When Mg1 Se2 Zn1 (P3m1, No. 156) is calculated with PBE0@PBE, the theoretical Eg^dir is 3.405 eV.
We ran GLLB-SC on a 2D form of S1 Se1 Zr1 (C2/m, No. 12) (1-layer-thick film) (remark: doubtful: the k-points may have missed a band edge, or a crossing of bands) and found that its electron effective mass m* is 0.49 m0.
We ran HSE06@PBE on the (11-20) facet of Be1 Se2 Zn1 (P3m1, No. 156) (7.7 Å thick film) and found that its theoretical band gap Eg is 3.61 eV.
When Al1 As2 Ga2 Sb1 (Pmn2_1, No. 31) is calculated with DFT (LDA) (remark: doubtful: it includes the strain energy of another functional's geometry), the formation enthalpy is -0.29 eV/atom.
When a neutral Al vacancy (4-fold site) in BaAl4 (I4/mmm) (under +1.5% of biaxial strain in the (001) plane, 25-atom cell) is calculated with revPBE+D3(BJ), the DOS near EF (about ±0.4 eV) is 0.323 states/eV per atom.
We ran DFT (r2SCAN) on the (1 0 0) facet of Al1 Ga1 N2 (P-4m2, No. 115) (7.9 Å thick film) and found that its electron affinity (EA) is 3.44 eV.
When Pt1 S1 Se1 (P3m1, No. 156) is calculated with DFT-PBE, the theoretical energy of the lowest unoccupied state relative to the highest occupied state is 0.104 eV.
We ran SevenNet-l3i5 (machine-learned potential) on the (11-20) facet of C1 Hf1 N1 Zr1 (R3m, No. 160) (8.2 Å thick film) and found that its E_surf is 2.71 J m-2.
We ran DFT (LDA) on the Bi_Sn defect (site 2 of 2) in S1 Se5 Sn2 Zr1 (P3m1, No. 156) (on 1 of 8 sublattice sites) (remark: doubtful: it includes the strain energy of another functional's geometry) and found that its substitution energy E_sub is 0.90 eV.
We ran CHGNet 0.3.0 (machine-learned potential) on the (100) surface of NdRh2Si2 (I4/mmm) (6.0 Å film) and found that its E_surf is 1.01 J m-2.
When a 2D form of Mo1 S6 W2 (Cm, No. 8) (1-layer-thick film) is calculated with PBE+D3(BJ), the cleavage energy is 0.54 J m-2.
When F1 Li1 (I4/mmm, No. 139) (+0.5% biaxial strain in the (001) plane) is calculated with DFT-PBE, the lattice parameter a is 2.885 Å and the c-axis lattice parameter is 4.053 Å.
In the lab, CdCl2 (R-3m) shows a volume of 24.94 Å³/atom (diffraction). We ran PBE+D3(BJ) on CdCl2 (P-4m2) and found that its atomic volume is 28.6 Å3/atom.
We ran PBE+D3(BJ) on a 2D form of S1 Se1 W1 (P3m1, No. 156) (thickness of 4 layers) and found that its cleavage energy is 0.65 J m-2.
When Ba1 Pt1 Sb1 (P-6m2, No. 187) is calculated with DFT-PBE, the atomic volume is 31.0 Å3/atom.
When the (1 1 0) facet of Co1 Ru1 (P4/mmm, No. 123) (10.8 Å thick film) is calculated with DFT-PBE (remark: doubtful: it includes the strain energy of another functional's geometry), the E_surf is 2.93 J m-2.